Computed values

Formula	Symmetry	Case	Theory	Remark	Result	experiment
In1 N5 Sc4	#139	-	PBE	-	formation enthalpy -1.44 eV per atom	-
Mg2PbO4	Fd-3m	-	PBE	-	a-axis length 8.840 Å; ρ 6.150 g/cm^3; average nearest-neighbor distance 2.105 Å; mean Pb–neighbor distance (4 nearest neighbors) 2.105 Å	-
Pt1 S1 Se1	#164	Br(S), substituted fraction x = 1/8	PBE+D3(BJ)	-	N(E) within ~0.4 eV of EF 0.275 states/eV per atom	-
Ni3 Pt1 Si4	#6	Cᵢ⁰, 32-atom simulation cell, with respect to the elemental phases	PBEsol	-	energy of formation 2.87 eV	-
Co3 Ni1 Si8	#139	V(Co)⁰ (site 1 of 2), 24-atom simulation cell, with respect to the elemental phases	MACE-MPA-0 (machine-learned potential)	-	energy of formation 2.82 eV	-
Al1 O3 Sc1	#161	-	HSEsol	-	theoretical widest gap in the density of states around EF 6.564 eV; theoretical energy of the lowest unoccupied state relative to the highest occupied state 6.564 eV	-
Ge1 Sb2 Te4	-	Te(Ge)⁰ in a sheet, 28-atom supercell	optB86b-vdW	doubtful	ionization potential 4.56 eV	-
Be2SeS	P-4m2	-	PBE+D3	-	V/N 15.2 A^3/atom	-
La2 O2 Se1	#12	V(La)⁰, (101̄0)-oriented, in-plane biaxial strain of +1%, supercell size 30 atoms	r2SCAN	-	net spin magnetization integrated over the cell 1.002 μ_B; highest spin magnetic moment among all atomic sites 0.273 μ_B	-
Cl1 Cs1 I2 Ti1	#123	-	SevenNet-l3i5 (machine-learned potential)	-	V/N 35.8 A^3/atom	-
hcp Cu	#194	(101̄1) surface plane, 3.9 Å thin film	PBEsol	-	N(E) within ~0.2 eV of EF 0.346 states/eV per atom	-
beta-GaSe	#194	atomically thin sheet, 2-layer	LDA	-	electron affinity (EA) 4.40 eV	GaSe (phase not stated): electron affinity = 3.35 eV
Al3 As2 P1	#156	(112̄0) surface plane, 6.0 Å thin film	r2SCAN	-	theoretical energy gap 0.65 eV	-
Pt2 Si3	#194	-	PBE	-	a-axis length 3.940 Å; lattice parameter c 12.10 Å; ρ 9.690 g/cm^3; average nearest-neighbor distance 2.478 Å; min. internuclear distance 2.434 Å	Pt2 Si3 (P63/mmc): a = 3.841, c = 11.924 Å (film, X-ray diffraction)
Mo3 W2	#69	-	PET-OMat-S (machine-learned potential)	-	V/N 15.9 A^3/atom	-
Mg1 O2 Zn1	#156	(112̄0) surface plane, 9.9 Å thin film	HSE06+D3(BJ)	-	theoretical minimum vertical band gap 3.669 eV	Mg1 O2 Zn1 (alloy, P63mc): band gap = 4.5 eV (film)
Cu3 Ni2	-	film with its surfaces parallel to the (001) planes, parent-cubic {110} orientation, thickness of about 12 Å, with replacement of the outermost copper by silver	vdW-DF-C09	doubtful	N(E) within ~0.2 eV of EF 0.845 states/eV per atom	-
Hg1 Se3 Zn2	#44	(1 0 0) surface plane, 6.1 Å thin film	HSE06@PBE	-	ionization potential 6.17 eV	-
Ge2 S1 Se1	#6	atomically thin sheet, 2-layer	rev-vdW-DF2	doubtful	electron band mass 1.81 mₑ	-
In	-	film with its surfaces parallel to the (001) planes, ~7 Å thick, outermost In replaced by Ag	PBE	-	N(E) within ~0.2 eV of EF 0.308 states/eV per atom	-
RbSn2AsBr2	P-6m2	Te substituting for Br, 1 in 8	PBE	doubtful	theoretical widest gap in the density of states around EF 0.239 eV	-
Bi2 In1 Sb1 Se3 Te3	-	atomically thin sheet	r2SCAN+D3(BJ)	doubtful	electron affinity (EA) 4.71 eV	-
Ru3Ti2Al	P-3m1	-	PET-OMat-S (machine-learned potential)	-	formation enthalpy -0.77 eV per atom	-
In2 Se1 Te1	#31	atomically thin sheet, 1 monolayer	LDA	-	electron band mass 0.16 mₑ	-